First-principles data

Compound; Symmetry; System; Method; Remark; Result; experimental value
Al3AsSb2(010) surface; Imm2, no. 44; 19.1-Å-thick slab; PBE+D3(BJ); -; ionization energy 4.89 eV; -
MoO3-II; -; nanosheet, number of layers: 1; SCAN; -; theoretical smallest direct gap 2.857 eV; MoO3 (orthorhombic alpha-MoO3, Pnma): smallest direct gap = 3.2 eV (nanostructure, diffuse reflectance spectroscopy)
ZnCdSSe(11-20) surface; P3m1, no. 156; 4.1-Å-thick slab; LDA; -; ionization energy 6.26 eV; -
Cd2Mg2STe3; Pmm2, no. 25; -; HSE06@PBE; -; "theoretical widest gap near the Fermi level 1.861 eV; theoretical gap between filled and empty levels 1.861 eV"; -
zinc-blende ZnS; F-43m; -; Stillinger-Weber (force field); -; volume 19.7 Å³/atom; volume = 20.51 Å³/atom (diffraction)
VGe3 (vanadium germanide); Pm-3n, no. 223; -; PBEsol; -; lattice constant a 5.012 Å; -
Zr; -; (0001)-oriented film, approx. thickness 8 Å, Ta instead of the outermost Zr; PBE+SOC; -; work function 4.32 eV; -
WRe3B8; Cm; -; PBEsol; -; "lattice constant a 5.794 Å; lattice constant b 15.07 Å; lattice constant c 2.894 Å"; -
GeBi2S2Te2; -; point defect P_S (6-fold site) in a sheet, 1 out of 8; PET-OMat-S (machine-learned potential); -; substitution energy 1.10 eV; -
Hf3TiNb2N6; C2/m; (100) surface, 6.7 Å film; r²SCAN; -; work function 2.26 eV; -
Ga6AsP2Sb3; P31m; -; r²SCAN; doubtful: it includes the strain energy of another functional's geometry; formation energy -0.27 eV/atom; -
SnGe2SeTe2; P3m1, no. 156; -; HSE06@PBE; -; theoretical smallest direct gap 0.421 eV; -